DFT results

With r2SCAN+rVV10, we obtain for manganese(II) selenate (MnSeO4) (Cmcm, #63) a largest atomic magnetic moment of 4.13 μB, a magnetization of 0.00 T and an energy change from FM to the most stable non-FM ordering of -24 meV per magnetic atom. Experiment gives it an ordered moment of 4.76 μB (α, NiSO4 type, for Mn, 5 K, neutron diffraction).
With LDA, we obtain for Mn5Si3-type Zr5Si3 (compare: mixture) a V_LDA of 18.39 Å3/atom and a LDA-calculated formation enthalpy ΔHf at 0 K of -0.875 eV atom⁻¹. As measured, Zr5Si3 (P63/mcm) has a volume of 18.71 Å³/atom (diffraction) and a formation enthalpy of -138 kcal/mol (298 K).
Calculations on KMo3Te3 (P6_3/m, #176) with r2SCAN+rVV10 yield a B0 of 36 GPa.
With r2SCAN+rVV10, we obtain for KSnAs (P6_3mc, #186) a formation energy of -0.5 eV atom⁻¹.
Calculations on chalcopyrite-type CuPN2 with r2SCANh yield a net spin moment of 0.0 μB per atom.
Calculations on KTcF6 (R-3, #148) with r2SCAN+rVV10 yield a V/N of 14 Å3/atom.
With r2SCAN, we obtain for LiSrGaAs2 (I-4m2, #119) a mass density of 4.83 g/cm3, an E_hull (compound itself excluded from the hull) of 14 meV atom⁻¹ and an atomisation energy per atom of 3.30 eV atom⁻¹.
With r2SCAN0, we obtain for CsBaCl3 (I4/mcm, #140) a formation energy of -2.7 eV atom⁻¹.
With r2SCAN+U+rVV10, we obtain for NaMnO2 (Cmc21) a largest atomic magnetic moment of 3.31 μB, a magnetization of 0.00 T and an energy change from FM to the most stable non-FM ordering of -51 meV per magnetic atom. In experiments on NaMnO2 (C2/m), the ordered moment is 2.92 μB (for Mn, neutron powder diffraction).
Calculations on Li3FeO4 (Cmmm) with r2SCAN+U yield a V/N of 8 Å3/atom.
With PBE, we obtain for HfPdGa (P-6m2, #187) a V/N of 17 Å3/atom. Experiment gives HfPdGa (P-62c) a volume of 16.99 Å³/atom (293 K, diffraction).
Calculations on CrAu2 (C2/m, #12) with r2SCAN yield a V/N of 17 Å3/atom.
Calculations on NaVCl3 (Cmcm, #63) with r2SCAN+U yield a mass density of 2.39 g/cm3 and an E_hull (compound itself excluded from the hull) of 116 meV atom⁻¹.
Calculations on KHgAs (P6_3/mmc, #194) with HSEsol yield a theoretical electronic band gap of 0.0 eV. In experiments on it, the band gap is 0.14 eV (single crystal, thermal activation fit of resistivity).
With r2SCAN+U, we obtain for kieserite-type FeSO4·H2O a V/N of 10 Å3/atom. When FeSO4·H2O (C2/c) is measured, the volume is 10.10 Å³/atom (113 K, diffraction).
With r2SCAN, we obtain for AuTiS2 (R-3m, #166) a net spin moment of 0.0 μB per atom.